Simulation summary

r2SCAN's bands fitted to HSE06's (with spin-orbit coupling) run on orthorhombic InS (Pnnm) finished: band gap of the bands used, in HSE06 with spin-orbit coupling = 1.81 eV
r2SCAN+rVV10 run on In3AsSe3 (Cm, No. 8) finished: lattice thermal conductivity in its best direction at 300 K by the Boltzmann equation in r2SCAN = 3.65 W/(m K), share of the lattice thermal conductivity in r2SCAN with dispersion forces at 300 K that is left in grains of 50 nm = 61.5 %
r²SCAN run on BeTe (F-43m), temperature: 300 finished: lattice thermal conductivity along c at 300 K by the Boltzmann equation in r2SCAN = 77.82 W/(m K), rise in the lattice thermal conductivity in r2SCAN at 300 K with one isotope of each element = 97.94 %
perturbation theory (r2SCAN) run on CaV2O6 (Pbcn) finished: electronic permittivity, as AMSET was given it = 5.2
r2SCAN, from the optical spectrum run on Hf3AlC (Cmcm, No. 63) finished: plasma energy of the free electrons = 4.15 eV
r²SCAN run on Sc4SiTe3 (P2/c), (10-1) surface finished: work function = 3.53 eV
B3LYP run on Ba2ZnN2 (I4/mmm, No. 139) finished: electronic permittivity = 5.48, lowest optical vibration at Γ = 76 cm⁻¹, highest vibration at Γ, with the longitudinal shift = 736 cm⁻¹
r2SCAN+rVV10 run on Mg3Nb6O11 (P-3m1, No. 164) finished: volume = 11.8 Å³ per atom; vs observed: volume 11.80 Å³/atom (diffraction)
HSE06 run on BaLaCuS3 (Pnma, No. 62) finished: theoretical least direct gap = 1.92 eV, theoretical band gap with spin-orbit coupling = 1.92 eV
r2SCAN+rVV10 run on HoAsO4 (I41/amd) finished: density = 6.59 g/cm³, energy above competing phases = 8 meV/atom
r²SCAN run on Mn2Ga3(111) slab (P4_132, No. 213) finished: surface energy = 1.06 J/m²
r2SCAN+rVV10 run on AsSe2 (P2_1, No. 4) finished: lattice thermal conductivity along a at 300 K by the Boltzmann equation in r2SCAN = 1.10 W/(m K), lattice thermal conductivity along b at 300 K by the Boltzmann equation in r2SCAN = 0.73 W/(m K), lattice thermal conductivity along c at 300 K by the Boltzmann equation in r2SCAN = 1.22 W/(m K), free path beyond which half of the heat is carried at 300 K by the Boltzmann equation in r2SCAN = 24.0 nm, mean lattice thermal conductivity with one isotope of each element at 300 K by the Boltzmann equation in r2SCAN = 1.06 W/(m K), share of the heat-carrying phonons' scattering that is by four-phonon collisions at 300 K by the Boltzmann equation in r2SCAN = 7.0 %
r2SCAN, for the best-conducting or the mean polarisation run on Ti2TaC3 (P-3m1, No. 164) (remark: above a zero of ε1 at 1.41 eV that is too damped to count) finished: energy of the lowest plasmon for the best-conducting or the mean polarisation = 23.26 eV
r2SCAN with the coupling to phonons run on Nd2Zn15Ge2 (R-3m, No. 166) finished: Sommerfeld coefficient γ in r2SCAN, with any correction for spin-orbit coupling = 14.55 mJ/(mol K²)
r²SCAN run on Rh3Sn (P6_3/mmc, No. 194) finished: formation energy = -0.27 eV per atom
DD-r2SCANH with spin-orbit coupling run on Ca4CdS5 (R3m, No. 160) finished: excess of the least direct gap over the band gap by DD-r2SCANH = 0.00 eV